Computed values

Li4EuYbO4 (P-3m1) by r2SCAN → calculated band gap 0.00 eV
KRuO3 (R-3) by r2SCAN → magnetic moment per atom 0.20 μB/atom
AlCrCl6 (R3) by r2SCAN+U+rVV10 → ΔHf -1.60 eV/atom
MgSrCs2H6 (Fm-3m) by derived from G0W0 with the Bethe-Salpeter equation (from r2SCAN) → calculated absolute difference between the optical band gap and 5.2 eV 0.48 eV
Rb2As3 (Fmmm) by DD-r2SCANH with spin-orbit coupling → Eg^dir − Eg (DD-r2SCANH) 0.02 eV
VGd2LiO6 (P2_1/c) by PBE → average volume per atom 11.4 Å^3/atom
CuAgTl2F6 (Fm-3m) by r2SCAN+rVV10 → average volume per atom 14.9 Å^3/atom
BeCu2Mg2Si (Cmcm) by r2SCAN → ΔHf -0.15 eV/atom
CrLuSe3 (Fddd) by r2SCAN+rVV10 → highest magnetic moment on any atom 2.93 μB, saturation magnetisation μ_0M_s 0.30 T, energetic preference for ferromagnetism over the lowest-lying alternative ordering 7 meV per magnetic atom
MoO3 (P4/nmm) by r2SCAN+U → magnetic moment per atom 0.00 μB/atom
V2H (I-42d) by r2SCAN → D_calc 5.89 g cm⁻³, formation energy with respect to competing phases 23 meV per atom, energy of cohesion 4.06 eV/atom, D(EF) 0.77 per eV per atom
CaCrTeO6 (C2) by r2SCAN+U+rVV10 → calculated minimum direct band gap 1.23 eV
Pb3Sr2 (P4/mbm) by r2SCAN → average volume per atom 34.9 Å^3/atom [observed: volume = 34.18 Å³/atom (293 K, diffraction)]
TaBiRa2O6 (Fm-3m) by HSE06 with spin-orbit coupling → Eg,dir − Eg (HSE06+SOC) 0.00 eV, HSE06 band gap reduction due to spin-orbit coupling 0.75 eV
V5Si3O (P6_3/mcm) by PBE → average volume per atom 12.0 Å^3/atom
PCl3·H2O (P21) by r2SCAN+D4 → calculated minimum direct band gap 4.46 eV
Li3LuO3 (P21/m) by HSEsol → calculated minimum direct band gap 6.22 eV, D_calc 5.89 g cm⁻³, formation energy with respect to competing phases 41 meV per atom
Fe3BiO6 (R3) by r2SCAN+U → ΔHf -1.55 eV/atom
HgRbCl3 (C2/m) by r2SCAN+rVV10 → ΔHf -1.44 eV/atom
VNb2LaO6 (P1) by r2SCAN → average volume per atom 13.1 Å^3/atom
Hg3Te2Cl2 (I213) by r2SCAN+D3 → D_calc 7.55 g cm⁻³, formation energy with respect to competing phases -55 meV per atom [observed: density = 7.12 g/cm³ (powder)]
Tc2Ti2Sr3O11 (Cmm2) by r2SCAN+U → magnetic moment per atom 0.00 μB/atom
Sc2W3O12 (R32) by r2SCAN → D_calc 4.35 g cm⁻³, formation energy with respect to competing phases 25 meV per atom, energy of cohesion 6.66 eV/atom [observed: Sc2W3O12 (Pbcn): density = 4.49 g/cm³]
MoEuO4Br (C2/m) by r2SCAN (remark: the magnetic order is undecided) → highest magnetic moment on any atom 6.11 μB, saturation magnetisation μ_0M_s 0.00 T, energetic preference for ferromagnetism over the lowest-lying alternative ordering 0.0 meV per magnetic atom
FeOCl-type ZrNI by r2SCAN → average volume per atom 25.3 Å^3/atom
AlOHF2 (I4_1/amd) by G₀W₀@r2SCAN → calculated minimum direct band gap (G0W0+SOC) 10.49 eV, smallest vertical gap minus band gap by single-shot GW including spin-orbit effects 0.11 eV
TiScRbO4 (P2_1/m) by r2SCAN+rVV10 → ΔHf -3.27 eV/atom
AuBa2P (R-3m) by r2SCAN → magnetic moment per atom 0.00 μB/atom
NbTi2B6 (P6/mmm) by r2SCAN → shear modulus 252.2 GPa, modulus of elasticity 579 GPa
Cr2O3 (P21/c) by r2SCAN+U → ΔHf -2.21 eV/atom [observed: Cr2O3 (R-3c): formation enthalpy = -1135 kJ/mol (298.15 K)]
SbF5 (P-1) by r2SCAN+D4 → calculated minimum direct band gap 5.20 eV
AlSCl (Iba2) by PET-MAD, harmonic (on a structure that the potential relaxed and DFT didn't) → frequency of the softest zone-centre optic mode with a machine-learning interatomic potential (negative when imaginary) 56 1/cm, highest zone-centre mode wavenumber from an ML force field neglecting LO/TO splitting 570 1/cm, lowest cell-doubling zone-boundary phonon frequency (MLIP, imaginary modes shown as negative) 21 1/cm, wavenumber of the largest imaginary mode from a machine-learned force field (written as negative, 0 if absent) 0 1/cm, maximum phonon frequency (machine-learning potential) 589 1/cm, ⟨ωph⟩ (ML potential) 253 1/cm